First-principles data

| Compound | Symmetry | System | Theory | Remark | Result | experiment |
|---|---|---|---|---|---|---|
| Zr3Pt3Al2Ga | Amm2 | - | optB88-vdW | doubtful: it includes the strain energy of another functional's geometry | alloy formation enthalpy from the P-62m parent compounds ZrPtGa and ZrPtAl -0.596 meV atom⁻¹ | - |
| Hf2N2O | C2/m | (100) surface, 17.7 Å film | r2SCAN | - | ionization potential 4.97 eV | - |
| monoclinic ZrMnSrN3(110) | P2_1/m | 9.0 Å film | HSE06 | doubtful | electron affinity (EA) 2.37 eV | - |
| monoclinic ZrBrClI2 | C2 | - | r2SCAN+D3(BJ) | - | volume 35.9 A^3/atom | - |
| alpha-quartz SiO2 | P3221 | - | PBEsol | - | stiffness matrix element C44 52.42 GPa; aggregate compressional wave velocity VP 5.646 km/s; transverse wave speed cT in a polycrystalline solid 3.914 km/s; Debye temperature from elastic constants 540.3 K | C44 = 57.9 GPa (α-quartz, 298 K, constant electric field), longitudinal speed of sound = 5970 m/s (quartz, mean over crystal orientations), transverse speed of sound = 4.09 km/s (295 K, Voigt-Reuss-Hill average of measured elastic constants), Debye temperature = 602 K (hexagonal, from elastic constants, from elastic data) |
| rhombohedral BiIn2NaI6 | R3 | neutral In-site vacancy (VIn) (site 1 of 2), 30-atom cell | HSE06 | - | mean outward NN displacement Δr around the defect -0.063 Å; maximum atomic displacement in the host lattice 0.629 Å | - |
| CaPtSn | P-62m | (10-10) surface, 19.1 Å film | SG4 | - | density of states N(E) averaged over approximately EF ± 0.2 eV 0.473 states/eV per atom | - |
| Co2Al5 | P63/mmc | W substituting for Co (12-fold site), 1 in 8 | r2SCAN | - | ΔE_sub 2.03 eV | - |
| monoclinic ordered CaAs0.25P1.75 | Cm | - | MACE-MPA-0 (machine-learned potential) | - | volume 20.9 A^3/atom | - |
| orthorhombic ZnRb2Po2 | Ibam | - | r2SCAN | - | unit cell dimension a 7.713 Å; b lattice parameter 14.96 Å; length of lattice vector c 7.268 Å | - |
| Ag6Ni2RhAu3 | Cmmm | - | r2SCAN | - | density of states N(E) averaged over approximately EF ± 0.4 eV 0.891 states/eV per atom; G_Hill 35.01 GPa; VRH Young's modulus 96.67 GPa; alloy formation enthalpy from the P4/mmm parent compounds Ag2NiAu and Ag2RhAu 6.635 meV atom⁻¹; Poisson's ratio (Voigt–Reuss–Hill average) 0.381; aggregate compressional wave velocity VP 3.782 km/s | - |
| Sr2SnO4 | Cmce | V substituting for Sr, 25% V | HSE06 | - | average distance from the dopant site to its 8 nearest neighbors 2.323 Å; relative change in volume per atom 1.341 % | - |